DFT results

When HfZrCoP [P-1] ((2,2) superlattice) is calculated with GGA-PBE, the mean atomic volume is 16.4 Å³ per atom.
When ZrTiNbN3 [P3m1] is calculated with AM05, the mean atomic volume is 10.6 Å³ per atom.
When FeNiSeTe [P3m1] ((1,1) superlattice) is calculated with PET-OMat-S (machine-learned potential), the mean atomic volume is 17.7 Å³ per atom.
When InBN2 [P3m1] is calculated with PET-OMAD-S (machine-learned potential), the mean atomic volume is 10.5 Å³ per atom.
We ran GGA-PBEsol on InGa3As2P2 [Pm] ((4,4) superlattice) and found that its mean atomic volume is 22.6 Å³ per atom.
We ran GGA-PBEsol on anatase (titanium dioxide) and found that its mean atomic volume is 11.3 Å³ per atom. As measured, TiO2 (I41/amd) has a volume of 11.36 Å³/atom (diffraction).
When HfZrSn2S4Se4 [P3m1] ((2,2) superlattice) is calculated with rev-vdW-DF2, the mean atomic volume is 24.5 Å³ per atom.
We ran PET-OMAD-S (machine-learned potential) on Cs2CdPbBr3Cl3 [R-3m] ((2,2) superlattice) and found that its mean atomic volume is 33.9 Å³ per atom.
When Al3Ga3P2As4 [Pmn2_1] ((2,2) superlattice) is calculated with MACE-MPA-0 (machine-learned potential), the mean atomic volume is 22.6 Å³ per atom.
When Mg2CdZnSe2S2 [C2/m] ((2,2) superlattice) is calculated with r²SCAN, the mean atomic volume is 19.4 Å³ per atom.
When TiVMo2N4 [P-6m2] ((1,1) superlattice) is calculated with GGA-PBEsol, the mean atomic volume is 9.4 Å³ per atom.
When GaAlSiO [P3m1] is calculated with GGA-PBEsol, the mean atomic volume is 17.6 Å³ per atom.
We ran GGA-PBE on AlInMnNi [P4mm] (3 + 3 superlattice) and found that its mean atomic volume is 14.6 Å³ per atom.
When Si2CSn [Pmn21] is calculated with GGA-PBE, the mean atomic volume is 18.2 Å³ per atom.
We ran LDA on rhombohedral nickel subsulfide and found that its mean atomic volume is 12.5 Å³ per atom. When it is measured, the volume is 13.60 Å³/atom (diffraction).
When NbWCN [Pmm2] is calculated with PET-OMAD-S (machine-learned potential), the mean atomic volume is 10.5 Å³ per atom.
When In2ScGaN4 [P3m1] (1 + 1 superlattice) is calculated with GGA-PBEsol, the mean atomic volume is 14.1 Å³ per atom.
We ran PET-OMAD-S (machine-learned potential) on Sc2NbVSi4 [Pm] ((2,2) superlattice) and found that its mean atomic volume is 15.6 Å³ per atom.
When TaInSe2 [P-6m2] is calculated with GGA-PBEsol, the mean atomic volume is 23.0 Å³ per atom.
We ran PET-OMAD-S (machine-learned potential) on CsSnP [P6_3mc] and found that its mean atomic volume is 32.4 Å³ per atom.
When Ga3AlP2Sb2 [Cm] is calculated with GGA-PBE, the mean atomic volume is 25.1 Å³ per atom.
We ran GGA-PBE on 2H-copper indium oxide [P6_3/mmc] and found that its mean atomic volume is 14.3 Å³ per atom. As measured, CuInO2 (R-3m) has a volume of 13.60 Å³/atom (diffraction).
We ran GGA-PBEsol on SiGe [I-4m2] ((3,3) superlattice) and found that its mean atomic volume is 21.5 Å³ per atom.
When WTiO4 [Cmmm] is calculated with PET-OMAD-S (machine-learned potential), the mean atomic volume is 10.7 Å³ per atom.